SrSnN2 in R-3m, no. 166 by r2SCAN -> energy above competing phases 81 meV/atom
LiFeF4 in P-1, no. 2 by r2SCAN -> volume 11 Å³ per atom
NbFe2P2 in I4/mmm, no. 139 by r2SCAN -> net moment 0.0 μB per atom
CrVO4-type vanadium(III) orthophosphate in Cmcm, no. 63 by r2SCAN+U -> largest atomic moment 1.52 μB, magnetisation 0.00 T, lead of parallel spins over the best other order -22 meV per magnetic atom [expt.: ordered moment 0.8 μB (for V, 2 K, neutron powder diffraction)]
CuCrF6 in P-1, no. 2 by HSE06 -> density 3.70 g/cm³
Sc3CrN4 in Pm-3m, no. 221 by PBE -> net moment 0.0 μB per atom
LaFeSi in P4/nmm, no. 129 by r2SCAN+rVV10 -> largest atomic moment 2.39 μB, magnetisation 0.00 T, size of the spin polarisation at Fermi level 0.0 %, lead of parallel spins over the best other order -145 meV per magnetic atom
InAlSe3 in Cc, no. 9 by r2SCAN -> volume 27 Å³ per atom
body-centered cubic elemental selenium by PBE -> density 6.45 g/cm³, energy above competing phases 598 meV/atom, cohesive energy 2.03 eV/atom, states at Fermi level 0.77 per eV per atom [expt.: Se (P3121): cohesive energy 54 kcal/mol (heat of formation of gaseous atoms); Se (gray, P3121): density 4.809 g/cm³ (298 K)]
2M-tungsten(IV) sulfide by r2SCAN+rVV10 -> energy of formation -0.7 eV per atom [expt.: WS2 (C7, P63/mmc): formation enthalpy -0.8962 eV/atom (298.15 K)]
Ba2SnAs2Se6 in P-3, no. 147 by HSE06 -> calculated least direct gap 1.71 eV
ScPtGe in Pnma, no. 62 by r2SCAN -> volume 18 Å³ per atom